| crystal | space group | case | observed | method | volume [Å3/atom] |
|---|---|---|---|---|---|
| SrNbSe3 | Pnma, No. 62 | - | - | r²SCAN+rVV10 | 24.8 |
| Mg3Ga2O4 | P1, No. 1 | - | - | r2SCAN meta-GGA | 14.9 |
| ScZr2Nb2Sn2Si | Ima2 | - | - | r2SCAN meta-GGA | 19.9 |
| YScO2(O2) | C2/m, No. 12 | no spin | - | r2SCAN meta-GGA | 11.7 |
| Nb2N3 | Immm, No. 71 | no spin | - | r2SCAN meta-GGA | 12.1 |
| CuZrO3 | P-1 | - | - | r2SCAN meta-GGA | 11.2 |
| Sr2C | Fm-3m, No. 225 | - | - | r2SCAN meta-GGA | 25.3 |
| TiVFe2Ru4 | P4/mmm, No. 123 | - | - | r2SCAN meta-GGA | 13.5 |
| Hg2Te | P6/mmm, No. 191 | - | - | r²SCAN+rVV10 | 28.8 |
| K5SiP3 | P2_1/c, No. 14 | - | - | LAK | 28.1 |
| Cu2SiO5 | P-1 | - | - | r2SCAN meta-GGA | 12.9 |
| BaCu2O3 | P4_32_12, No. 96 | - | - | r²SCAN+U | 13.8 |
| iridium(III) sulfide | Pbcn, No. 60 | - | - | r²SCAN+rVV10 | 15.7 |
| quartz-type aluminum arsenate | - | - | volume = 13.61 Å³/atom (173 K, diffraction) | r²SCAN+rVV10 | 13.3 |
| Fe3TaSe5 | C2/m, No. 12 | - | - | r²SCAN+rVV10 | 18.9 |
| MgCoCuZn2As3 | P2_1/m, No. 11 | - | - | r²SCAN+rVV10 | 17.1 |
| NbMoSn2 | C2/m, No. 12 | - | - | r2SCAN meta-GGA | 20.7 |
| VPdAu | Ama2, No. 40 | - | - | r2SCAN meta-GGA | 15.6 |
| MgNiFeRuO6 | R3, No. 146 | - | - | HSE06 hybrid DFT | 10.2 |
| GaGeBi2 | P-3m1, No. 164 | - | - | r²SCAN+rVV10 | 30.1 |
| BeNiHfS4 | Pnma, No. 62 | no spin | - | r²SCAN+rVV10 | 17.6 |
| Ti2RhCu2Ge2Si2 | P212121 | - | - | r2SCAN meta-GGA | 14.3 |
| Mn4AlSnGe | P6/mmm, No. 191 | - | - | r2SCAN meta-GGA | 15.1 |
| VO(PO4) | Cc | - | VO(PO4) (Pnma): volume = 11.87 Å³/atom (diffraction) | r2SCAN meta-GGA | 15.2 |